{"formula": "TaFeIrZn", "sg": "F-43m", "xc": "DFT (r2SCAN)", "volume [Å³ per atom]": 13.8}
{"formula": "TaNiSi", "sg": "No. 216", "case": "+2% (001) biaxial strain, out-of-plane dimension fixed", "xc": "hybrid DFT (HSE06)", "lowest optical phonon at the zone centre (negative if imaginary) [cm⁻¹]": 218.1}
{"formula": "PtGe₂ (platinum digermanide)", "sg": "No. 58", "xc": "DFT (r2SCAN)", "density of states within about 0.2 eV of the Fermi level [states/eV per atom]": 0.349}
{"formula": "Ca4H7F", "sg": "P-43m", "xc": "DFT (r2SCAN)", "volume [Å³ per atom]": 13.3}
{"formula": "CaO", "sg": "Pm-3m", "xc": "DFT (LDA)", "theoretical band gap [eV]": 2.58, "lab value": "CaO (rock-salt, Fm-3m): band gap 7.09 eV"}
{"formula": "Lu2BiSbO6", "sg": "R3", "xc": "DFT (PBEsol)", "longitudinal speed of sound in a polycrystal [km/s]": 3.050, "transverse speed of sound in a polycrystal [km/s]": 1.884, "elastic Debye temperature [K]": 249.1}
{"formula": "LaAlGa₂O₆", "sg": "No. 148", "xc": "TM", "formation energy [eV per atom]": -2.63}
{"formula": "CaPbScIn", "sg": "No. 216", "xc": "optB88-vdW", "density of states within about 0.2 eV of the Fermi level [states/eV per atom]": 0.795, "mean Fermi velocity [10⁵ m/s]": 4.785, "shear modulus (Hill average) [GPa]": 10.36, "Young's modulus (Hill average) [GPa]": 28.89, "elastic constant C11 [GPa]": 49.61, "elastic constant C12 [GPa]": 43.46}
{"formula": "CdHg₄Zn₃Te₈", "sg": "No. 160", "xc": "HISS+SOC", "theoretical band gap [eV]": 0.60}
{"formula": "Rb₂WO₂F₄", "sg": "No. 12", "xc": "DFT (r2SCAN)", "remark": "without LO-TO splitting", "highest zone-center phonon [cm⁻¹]": 873}
{"formula": "Cu₂InGaSe₄", "sg": "No. 82", "xc": "r²SCAN+D4", "static dielectric constant": 10.7}
{"formula": "Cs2YbCl4", "sg": "I4/mmm", "case": "+0.75% biaxial strain in the (001) plane", "xc": "DFT (PBEsol)", "energy relative to the unstrained cell [meV/atom]": 0.508, "mean in-plane stress, positive in tension [GPa]": 0.388}
{"formula": "Ir₅Pt₃", "sg": "No. 123", "xc": "BEEF-vdW", "density of states within about 0.2 eV of the Fermi level [states/eV per atom]": 1.402}
{"formula": "AuCa", "sg": "No. 63", "xc": "DFT (r2SCAN)", "remark": "doubtful", "mean Fermi velocity [10⁵ m/s]": 5.370}
{"formula": "rock-salt InSe", "sg": "Fm-3m", "xc": "hybrid DFT (HSE06)", "density of states within about 0.4 eV of the Fermi level [states/eV per atom]": 0.395}
{"formula": "CaZn2Ge2", "sg": "Fmmm", "xc": "PET-MAD-S 1.6 (machine-learned potential)", "highest zone-centre vibration of the computed cell [cm⁻¹]": 241.2}
{"formula": "ScNb₂B₆", "sg": "No. 191", "xc": "DFT (PBEsol)", "formation energy [eV per atom]": -0.92}
{"formula": "GaAlAsSb", "sg": "No. 160", "case": "shear strain of +1.5% between the [112̄0] and [0001] directions", "xc": "PET-OMat-S (machine-learned potential)", "lowest optical phonon at the zone centre (negative if imaginary) [cm⁻¹]": 38.44}
{"formula": "AgNiP", "sg": "No. 216", "xc": "rSCAN", "density of states within about 0.2 eV of the Fermi level [states/eV per atom]": 0.639, "mean Fermi velocity [10⁵ m/s]": 6.102}
{"formula": "Ga₂TeS", "sg": "No. 160", "case": "pressurized to 4 GPa", "xc": "PBEsol on HSE06 bands + spin-orbit coupling", "electron mobility at 300 K (mean over directions) [cm²/(V s)]": 932.4, "electron mobility at 300 K (in the basal plane) [cm²/(V s)]": 749.0, "electron mobility at 300 K (along c) [cm²/(V s)]": 1299, "hole mobility at 300 K (mean over directions) [cm²/(V s)]": 164.6, "hole mobility at 300 K (in the basal plane) [cm²/(V s)]": 194.8, "hole mobility at 300 K (along c) [cm²/(V s)]": 104.0}
{"formula": "GaAl₃N₄", "sg": "No. 160", "case": "pressurized to 8 GPa", "xc": "MS2", "theoretical smallest direct gap [eV]": 3.559, "lab value": "GaAl3N4 (alloy, P63mc): band gap 5.2 eV (film, doped, 295 K, photoluminescence)"}
{"formula": "CSi₅", "sg": "No. 44", "xc": "PET-OMAD-S (machine-learned potential)", "formation energy [eV per atom]": 0.10}
{"formula": "AuBO2", "sg": "Fmmm", "xc": "DFT (PBEsol)", "lowest optical phonon at the zone centre (negative if imaginary) [cm⁻¹]": 85.89}
{"formula": "Cu₂ZnSnSe₃Te", "sg": "No. 8", "case": "-1.2% (001) biaxial strain", "xc": "hybrid DFT (HSE06)", "remark": "doubtful", "theoretical smallest direct gap [eV]": 0.598}